DFT results

compound  symmetry  case  method  remark  result  observed
ScNbO4  P-4m2  -  TPSS  -  calculated smallest direct gap 2.227 eV  ScNbO4 (monoclinic wolframite-type, P2/c): band gap = 4.8 eV (powder, UV-vis diffuse reflectance)
Ga2TeSe  R3m  +1% biaxial strain in the (0001) plane  HSE06@PBE  -  calculated smallest direct gap 0.298 eV  GaTe0.5Se0.5 (alloy, monoclinic, C2/m): band gap = 1.8 eV (nanostructure, photoluminescence)
rhombohedral BaTiO3  -  -  GGA-PBEsol  doubtful  birefringence (extraordinary less ordinary index) -0.085  BaTiO3 (tetragonal, P4mm): size of the birefringence = 0.073 (single crystal, 293 K, average of four crystals, optically negative)
ordered Hf0.5Zr0.5N  P4/nmm  -3.6% biaxial strain in the (110) plane  DFT-LDA  -  density of states within about 0.4 eV of the Fermi level 0.287 states/eV per atom  -